Slack's formula on r2SCAN's elastic constants gives monoclinic ScGa₃HO₅ (space group C2/m, #12) a lattice thermal conductivity at 300 K by Slack's formula of 1.6 W/(m K).
Slack's formula on r2SCAN+rVV10's elastic constants predicts that orthorhombic CsRbInSb₂ (space group Pnma, #62) has a lattice thermal conductivity at 300 K by Slack's formula of 0.1 W/(m K).
Slack's formula on r2SCAN+U's elastic constants predicts that monoclinic PbBiMnO₄ (space group P2₁/c, #14) has a lattice thermal conductivity at 300 K by Slack's formula of 0.6 W/(m K).
Slack's formula on r2SCAN's elastic constants gives RbNbO3 (space group P4mm) a lattice thermal conductivity at 300 K by Slack's formula of 5.2 W/(m K).
Slack's formula on r2SCAN+U's elastic constants gives monoclinic CaCo₅O₁₀ (space group C2/c, #15) a lattice thermal conductivity at 300 K by Slack's formula of 2.4 W/(m K).
Slack's formula on r2SCAN+rVV10's elastic constants predicts that KBa2SrPOTe (space group Imm2) has a lattice thermal conductivity at 300 K by Slack's formula of 2.6 W/(m K).
Slack's formula on r2SCAN's elastic constants predicts that cubic magnesium orthogermanate (Mg₂GeO₄) (space group Fd3̄m, #227) has a lattice thermal conductivity at 300 K by Slack's formula of 21.4 W/(m K).
Slack's formula on r2SCAN's elastic constants gives monoclinic LiLa₂O₂(AsO₄) (space group P2/c, #13) a lattice thermal conductivity at 300 K by Slack's formula of 2.0 W/(m K).
Slack's formula on r2SCAN's elastic constants gives RaSiO3 (space group P-1) a lattice thermal conductivity at 300 K by Slack's formula of 0.5 W/(m K).
Slack's formula on r2SCAN's elastic constants gives monoclinic lutetium pyrosilicate (Lu₂Si₂O₇) (space group C2/m, #12) a lattice thermal conductivity at 300 K by Slack's formula of 7.2 W/(m K). In experiments on it, the thermal conductivity is 4.4 W/(m K) (295 K).
Slack's formula on r2SCAN's elastic constants gives orthorhombic ZnGa₂GeN₄ (space group Pmn2₁, #31) a lattice thermal conductivity at 300 K by Slack's formula of 15.5 W/(m K).
Slack's formula on r2SCAN's elastic constants gives monoclinic Al₂Ti₂GeO₉ (space group C2/c, #15) a lattice thermal conductivity at 300 K by Slack's formula of 11.2 W/(m K).
Slack's formula on r2SCAN's elastic constants gives BeAl2HfN4 (space group Pc) a lattice thermal conductivity at 300 K by Slack's formula of 8.4 W/(m K).
Slack's formula on r2SCAN's elastic constants predicts that tetragonal Ca₂CuZnAl₂Sb₂O₁₂ (space group P4₂/n, #86) has a lattice thermal conductivity at 300 K by Slack's formula of 11.3 W/(m K).
Slack's formula on r2SCAN's elastic constants predicts that Zn2SiS2 (space group R3m) has a lattice thermal conductivity at 300 K by Slack's formula of 6.5 W/(m K).
Slack's formula on r2SCAN+U's elastic constants gives ζ-vanadium pentoxide a lattice thermal conductivity at 300 K by Slack's formula of 3.3 W/(m K). Experiment gives V2O5 (Pmmn) a thermal conductivity of 4.4 W/(m K) (298 K).